When L12 Pt3Sn (space group Pm-3m) (at 6 GPa) is calculated with optB88-vdW, the volume is 16.7 Å³ per atom. Measurements on Pt3Sn (Pm-3m) at ambient pressure find a volume of 16.00 Å³/atom (diffraction).

When w-BN (space group P6₃mc) is calculated with revPBE+D3(BJ), the volume is 5.9 Å³ per atom. In the lab, BN (F-43m) shows a volume of 5.91 Å³/atom (diffraction).

We ran PBE+D3(BJ) on NaCl-type BaS ((001) in-plane biaxial strain of +2%) and found that its volume is 33.5 Å³ per atom. In experiments on unstrained BaS (Fm-3m), the volume is 32.58 Å³/atom (diffraction).

When δ′-NNb (space group P6₃/mmc) is calculated with DFT-PBEsol, the volume is 10.4 Å³ per atom. Experiment gives NNb (P63/mmc) a volume of 10.55 Å³/atom (diffraction).

We ran DFT (r2SCAN) on lanthanum aluminum arsenide (LaAl₂As₂) (space group P-3m1) and found that its volume is 22.7 Å³ per atom.

When Cl₆Cs₂Ge (space group Fm-3m) is calculated with DFT-PBE, the volume is 33.5 Å³ per atom. In experiments on it, the volume is 29.56 Å³/atom (diffraction).

We ran DFT-PBE on rock-salt NaCl (space group Fm-3m) and found that its volume is 23.4 Å³ per atom. Experimentally, it has a volume of 22.43 Å³/atom (298 K, diffraction).

When rock-salt CaTe (space group Fm-3m) is calculated with PBE+rVV10L, the volume is 32.1 Å³ per atom. In experiments on it, the volume is 31.93 Å³/atom (diffraction).

When scandium titanium boride (Sc₂TiB₆) (space group R-3m) is calculated with DFT-PBEsol, the volume is 9.3 Å³ per atom.

We ran Vashishta (force field) on α-quartz SiO2 (space group P3121) and found that its volume is 12.6 Å³ per atom. Experiment gives SiO2 (P3121) a volume of 12.57 Å³/atom (diffraction).

We ran PET-OMat-S (machine-learned potential) on indium scandium nitride (InScN₂) (space group P-4m2) and found that its volume is 15.4 Å³ per atom.

We ran DFT-PBE on calcium tin antimonide (CaSn₂Sb₂) (space group P-3m1) and found that its volume is 33.4 Å³ per atom.

We ran PET-OMat-S (machine-learned potential) on Ga2AlSbAs2 (space group I-4m2) and found that its volume is 25.7 Å³ per atom.

When N₂SiZn (space group R3m) is calculated with r2SCAN+D4, the volume is 10.4 Å³ per atom.

When lithium carbide (LiC) (space group Immm) is calculated with PET-OMAD-S+D3(BJ) (machine-learned potential), the volume is 10.9 Å³ per atom. In experiments on LiC (Immm), the volume is 11.99 Å³/atom (diffraction).

When Ag is calculated with DFT-PBEsol, the volume is 16.6 Å³ per atom. Measurements on it find a volume of 17.05 Å³/atom (293 K, diffraction).

When magnesium antimonide (Mg₂Sb) (space group Fm-3m) is calculated with DFT (LDA), the volume is 26.1 Å³ per atom.

We ran DFT-PBEsol on potassium palladium bromide (K₂PdBr₄) (space group P4/mmm) and found that its volume is 33.1 Å³ per atom. Experimentally, it has a volume of 33.79 Å³/atom (diffraction).

When TiCu (space group P3m1) is calculated with DFT (r2SCAN), the volume is 14.7 Å³ per atom. Measurements on TiCu (P4/mmm) find a volume of 14.08 Å³/atom (diffraction).

We ran DFT-PBE on CHfN₂Zr₂ (space group P3m1) and found that its volume is 12.3 Å³ per atom.

We ran DFT-PBE on bcc Li (initialized in the I-43d phase) and found that its volume is 20.3 Å³ per atom. When it is measured, the volume is 21.61 Å³/atom (293 K, diffraction).

When D022 NbAl3 (space group I4/mmm) is calculated with DFT-PBE, the volume is 16.0 Å³ per atom.

When ScCo2Si2 (space group I4/mmm) is calculated with DFT-PBEsol, the volume is 13.3 Å³ per atom.

When B₂GaN₂P (space group I-4m2) ((001) in-plane biaxial strain of +3.6%) is calculated with DFT (LDA), the volume is 9.8 Å³ per atom.

When K4Br3Cl (space group Pm-3m) is calculated with DFT-PBE, the volume is 36.4 Å³ per atom.

When half-Heusler CoSbZr (space group F-43m) is calculated with DFT (r2SCAN), the volume is 18.6 Å³ per atom.

When intermetallic TaWMoRu (space group F-43m) is calculated with MACE-MPA-0 (machine-learned potential), the volume is 15.9 Å³ per atom.

We ran DFT-PBE on CaF2-type CoSi₂ and found that its volume is 12.8 Å³ per atom. Experiment gives it a volume of 12.87 Å³/atom (diffraction).

When hcp Mg is calculated with MEAM (force field), the volume is 23.2 Å³ per atom. When it is measured, the volume is 23.24 Å³/atom (diffraction).

We ran DFT-PBE on vacancy-ordered double perovskite Cl₆Cs₂Te and found that its volume is 35.9 Å³ per atom. Measurements on Cl6Cs2Te (Fm-3m) find a volume of 31.69 Å³/atom (diffraction).

When intermetallic AuCuSn₂ (space group P-3m1) is calculated with DFT (r2SCAN), the volume is 20.6 Å³ per atom.

We ran PBE+D3(BJ) on NaCl-type InTe and found that its volume is 29.9 Å³ per atom. When InTe (Fm-3m) is measured, the volume is 29.22 Å³/atom (diffraction).